At the DFT-PBEsol level, a neutral C vacancy in rock-salt ZrC in Fm-3m (32-atom cell, C-rich) shows a ΔE_f of 1.14 eV.
According to DFT-PBE, O substituting for N in Sr2NCl in R-3m (25% O) has an a of 3.894 Å, a lattice parameter c of 21.09 Å, a mean distance between the dopant and its 6 nearest neighbours of 2.654 Å and a relative change in volume per atom of -2.140 %.
According to PBE+D3(BJ), ordered In1.5Al0.5O3 in R3 (remark: doubtful: it includes the strain energy of another functional's geometry) has an enthalpy of formation of -1.95 eV per atom.
According to DFT-PBEsol, ordered CaSi1.25Ge0.75 in R3m has an enthalpy of formation of -0.44 eV per atom.
According to DFT-PBEsol, InGaAl2Sb4 in Cm has a speed of sound (longitudinal, polycrystalline) of 4.173 km s⁻¹, a transverse acoustic velocity v_T in polycrystalline form of 2.330 km s⁻¹ and a θ_D from elastic constants of 247.6 K.
At the MACE-MPA-0 (machine-learned potential) level, a neutral Li interstitial in beta-Ge3N4 in P63/m (28-atom cell, N-rich) shows a ΔE_f of -0.92 eV.
At the PET-OMat-S (machine-learned potential) level, a Ti2ZrCN2(110) slab in I4mm (4.4 Å thick) shows a surface energy γ of 1.33 J/m2.
According to PBE+D3(BJ), a Sr2CuO4(001) slab in I4/mmm (12.4 Å thick) has a computed VBM–CBM gap of 0.00 eV.
According to RPBE, a thin (110)-oriented layer of ordered Sc0.5Al0.5N (film thickness ~8 Å, {100}-oriented with respect to the parent cubic axes, Y in place of the outermost Sc) (remark: doubtful: the gap is so narrow that the bands may be crossed or inverted) has a computed VBM–CBM gap of 0.13 eV.
According to DFT-r2SCAN, zinc tin trioxide (ZnSnO3) in C2/m (remark: doubtful) has a hole eff. mass (directional harmonic avg.) of 9.079 m_e.
According to MACE-MPA-0 (machine-learned potential), gallium sesquioxide (Ga2O3) in R-3 has a Γ-point frequency of the computational cell's topmost phonon branch of 643.8 cm^-1.
According to DFT-PBE, V6HgGe in Pm-3 has a volume of 14.4 A^3/atom.
According to DFT-PBEsol, Ba2GeSi in Amm2 has a density of states N(E) averaged over approximately E_F ± 0.2 eV of 0.348 states/eV per atom.
According to DFT-PBE, neutral Cu_i in ordered Ge0.3Si0.7 in R3m (30-atom cell, Si-rich growth conditions) has a ΔE_f of 1.46 eV.
At the DFT-PBE level, Hf2SiGeO8 in Immm shows a volume of 10.8 A^3/atom.
According to PET-OMat-S (machine-learned potential), neutral Se_S in ordered PtS0.4Se1.6 in P-3m1 (vs. pure elements, 45 atoms/cell) (remark: doubtful: it includes the strain energy of another functional's geometry) has a ΔE_f of 0.00 eV.
According to DFT-r2SCAN, Sn5Si7 in Cm has an enthalpy of formation of 0.15 eV per atom.
At the optB88-vdW level, Fe4MnCo2Pt in P4/mmm shows a density of states N(E) averaged over approximately E_F ± 0.4 eV of 1.067 states/eV per atom, a degree of spin polarisation around E_F of -25.80 % and a largest single-site spin moment (m_max) of 2.687 Bohr magnetons.
According to HSE06@PBE, the (010) face of hafnium(IV) silicate (HfSiO4) in Cmmm (6.6 Å thick) has a conduction band minimum below the vacuum level of 4.51 eV.
According to WC, TaNbCr4 in P63mc has a density of states N(E) averaged over approximately E_F ± 0.4 eV of 1.009 states/eV per atom.
According to HSEsol, the (11-20) surface of TlBiSeTe in R3m (8.7 Å film) has a computed VBM–CBM gap of 1.22 eV.
At the HSE06@PBE level, neutral Pb_Mg in MgPb2SSe2 in P-3m1 (24-site supercell) shows a computed maximum bandgap in the neighbourhood of the Fermi energy of 0.575 eV and a computed energy gap between occupied and unoccupied states of 0.575 eV.
At the r²SCAN0 level, ordered W0.5Mo0.5S2 in P-6m2 shows a computed maximum bandgap in the neighbourhood of the Fermi energy of 2.321 eV and a computed energy gap between occupied and unoccupied states of 2.321 eV. Experiment gives W0.5Mo0.5S2 (alloy, P63/mmc) a band gap of 1.4 eV (photoluminescence at ambient conditions).
At the MACE-MPA-0 (machine-learned potential) level, neutral V_Pt (site 3 of 4) in PtSSe in P3m1 (vs. pure elements, 36 atoms/cell) (remark: doubtful: it includes the strain energy of another functional's geometry) shows a ΔE_f of 1.68 eV.
According to DFT-r2SCAN, the (100) surface of PdNiGe in P4/nmm (7.2 Å film) has a density of states N(E) averaged over approximately E_F ± 0.2 eV of 0.422 states/eV per atom.
According to DFT-r2SCAN, C_B (3-fold site) in Ru2B3 in P63/mmc (doped with 16.7% carbon) has a density of states N(E) averaged over approximately E_F ± 0.4 eV of 0.449 states/eV per atom.
According to DFT-PBE, the (001) surface of rock-salt ZnO in Fm-3m (8.5 Å film) has a computed VBM–CBM gap of 0.82 eV. Experiment gives bulk ZnO (P63mc) a band gap of 3.28 eV (powder, 300 K, photoluminescence).
At the DFT-PBE level, InAlN2 in Pmn21 shows an enthalpy of formation of -0.58 eV per atom.
According to DFT-PBE, Na3Cl2I in P-3m1 has a hole eff. mass (directional harmonic avg.) of 0.784 m_e, a shear modulus (VRH average) of 11.57 GPa, an E_VRH of 29.15 GPa, an elastic tensor component C11 of 35.45 GPa and an elastic tensor component C12 of 12.81 GPa.
According to revPBE+D3(BJ), Cd5HgS3Te2Se in Pm has an enthalpy of formation of -0.45 eV per atom.
At the MACE-MPA-0 (machine-learned potential) level, an AuScO2(10-10) slab in P63/mmc (11.2 Å thick) shows a surface energy γ of 0.78 J/m2.
At the DFT (LDA) level, a freestanding sheet of TiMoSe4 in Pmma (2 ML) shows a density of states N(E) averaged over approximately E_F ± 0.2 eV of 0.567 states/eV per atom.